Simulation summary

monoclinic indium aluminum antimonide (InAl$_{3}$Sb$_{4}$) (space group Pm) was studied in PBE, where its heat of formation equals -0.14 eV/atom.
Within PBE+D3(BJ), BiSb5Te9 (space group Cm) is found to have a V/N of 31.8 A^3/atom.
Ruddlesden–Popper Ba$_{3}$O$_{7}$Zr$_{2}$ was studied in SevenNet-0 (machine-learned potential), where its single-crystal elastic constant C44 equals 52.63 GPa, its Poisson's ratio (Hill) equals 0.270, its speed of sound (longitudinal, polycrystalline) equals 5.835 km/s, its polycrystalline transverse sound velocity equals 3.277 km/s and its Debye temperature (elastic) equals 425.1 K.
layered LiO$_{2}$Ti (ε_[1-100] = -1.6%, uniaxial) was studied in PET-MAD-S 1.6 (machine-learned potential), where its energy difference ΔE with respect to the unstrained lattice equals 1.572 meV per atom and its axial stress under uniaxial loading (tensile positive) equals -3.632 GPa.
Ga6AlP4As3 (space group R3m) (on the lattice of In6AlP4As3) was studied in WC, where its calculated energy band gap equals 0.00 eV.
A 2D slab of GeSe (-0.8% equibiaxial in-plane strain) was studied in MS2, where its electron affinity (EA) equals 3.33 eV.
Within PBEsol, tetragonal lead cadmium telluride (Pb$_{3}$CdTe$_{4}$) (space group I4/mmm) is found to have a mean density of states in a window of roughly ±0.4 eV centred on E$_{F}$ of 0.261 states/eV per atom and a relative energy E$_{rel}$ (reference: Imma ordering) of 3.809 meV per atom.
Within MACE-MPA-0+D3(BJ) (machine-learned potential), TeO3 (space group R-3c) (+3.38% shear strain between [0001] and [11-20]) (remark: without LO-TO splitting) is found to have a highest phonon wavenumber at q = 0 (without LO–TO splitting) of 772 cm⁻¹.
Be2TaScSi2 (space group P-3m1) (at 4 GPa) was studied in SevenNet-0 (machine-learned potential), where its V/N equals 13.1 A^3/atom.
tetragonal potassium manganese phosphide (KMnP) (space group P4/nmm) was studied in PBEsol, where its polycrystalline shear modulus in the Voigt-Reuss-Hill approximation equals 8.36 GPa, its Young's modulus (Voigt–Reuss–Hill average) equals 20.25 GPa, its maximum spin magnetic moment on a single atom equals 2.625 Bohr magnetons and its Poisson's ratio (Hill) equals 0.211. In the lab, KMnP (P4/nmm) shows an ordered moment of 3.96 μB (powder, for Mn, 12 K, neutron diffraction).
Within PET-OMAD-S (machine-learned potential), rhombohedral Sn$_{5}$Bi$_{3}$ intermetallic (space group R3m) is found to have a V/N of 30.0 A^3/atom.
Within PBE, TiSiC2 (space group P3m1) (-2% biaxial strain in the (0001) plane) (remark: doubtful) is found to have a one-third of the trace of the high-frequency dielectric tensor of 14.62.
Within PBE, cubic copper gallium nitride (Cu$_{3}$GaN) (space group Pm-3m) (under 7.5 GPa) is found to have a mean density of states in a window of roughly ±0.2 eV centred on E$_{F}$ of 0.372 states/eV per atom.
In3TeSeS (space group Cm) (P = 1.5 GPa) was studied in TPSS, where its directional harmonic mean hole mass ⟨1/m$_{h}$*⟩⁻¹ equals 0.243 m0.
Ge3Si (space group P3m1) (-2.25% biaxial strain in the (0001) plane) was studied in PBEsol (remark: doubtful), where its energy difference ΔE with respect to the unstrained lattice equals 13.76 meV per atom.
Within LDA, HfTi3Si4 (space group Pmn21) (-1.5% biaxial strain in the (001) plane, other dimensions held) is found to have an energy difference ΔE with respect to the unstrained lattice of 8.880 meV per atom and a mean in-plane stress (negative in compression) of -6.442 GPa.
tetragonal tungsten molybdenum silicide (WMoSi$_{4}$) (space group P4/mmm) (ε_[110] = -1%, uniaxial) was studied in PBEsol, where its mean density of states in a window of roughly ±0.2 eV centred on E$_{F}$ equals 0.087 states/eV per atom, its energy difference ΔE with respect to the unstrained lattice equals 2.029 meV per atom and its axial stress under uniaxial loading (tensile positive) equals -4.829 GPa.
Within PBEsol, AgLaTa2O7 (space group P4/mmm) is found to have a V/N of 14.5 A^3/atom.
trigonal gallium aluminum nitride (Ga$_{3}$AlN$_{4}$) (space group P3m1) (ε_[0001] = -2.25%, uniaxial) was studied in PBE (remark: without LO-TO splitting), where its highest phonon wavenumber at q = 0 (without LO–TO splitting) equals 759 cm⁻¹.
Within MACE-MPA-0 (machine-learned potential), AgScO2 (space group P3m1) is found to have a lowest q = 0 optical phonon frequency ν$_{opt}$ (minus sign if imaginary) of 46.99 cm⁻¹.
tetragonal PtPd$_{2}$ intermetallic (space group I4/mmm) (ε_[100] = -1%, uniaxial) was studied in PBE, where its V/N equals 15.3 A^3/atom.
Within PBEsol, LaF3 (space group Pnma) (-1% uniaxial strain along [100]) (remark: doubtful) is found to have a directional harmonic mean hole mass ⟨1/m$_{h}$*⟩⁻¹ of 7.274 m0.
Within LDA, monoclinic S$_{4}$Se$_{3}$TeW$_{4}$ (space group Pm) (remark: doubtful: it includes the strain energy of another functional's geometry) is found to have a heat of formation of -0.75 eV/atom.
Ba2AlSbO6 (space group P4/mmm) was studied in PBEsol, where its polycrystalline shear modulus in the Voigt-Reuss-Hill approximation equals 107.2 GPa, its Young's modulus (Voigt–Reuss–Hill average) equals 260.4 GPa, its single-crystal elastic constant C11 equals 291.9 GPa, its single-crystal elastic constant C12 equals 95.82 GPa and its single-crystal elastic constant C13 equals 95.34 GPa.